compound & space group & system & theory & mean atomic volume [Å³/atom] & experimental value \\
\hline
CrB-type YGe & - & -0.8% biaxial strain in the (001) plane & DFT (LDA) & 21.1 & - \\
Ti$_3$Zr$_3$Ge$_2$Sb & P-62m & - & hybrid DFT (HSE06) & 18.7 & - \\
Mo$_2$W & P-1 & - & r2SCAN+SOC & 15.7 & - \\
Sr2MgS3 & P-3m1 & - & vdW-DF-C09 & 23.6 & - \\
Mg2PN3 & Cmc21 & -0.5% uniaxial strain along [001] & MACE-MPA-0 (machine-learned potential) & 11.0 & unstrained Mg2PN3 (Cmc21): volume = 10.87 Å³/atom (diffraction) \\
AlAgSeS & P3m1 & - & hybrid DFT (HSE06) & 19.9 & - \\
ScAlN2 & R-3m & -0.8% uniaxial strain along [11-20] & DFT (r2SCAN) & 9.8 & - \\
Ga$_3$Rh$_2$Pd & P4/mmm & - & rSCAN & 13.9 & - \\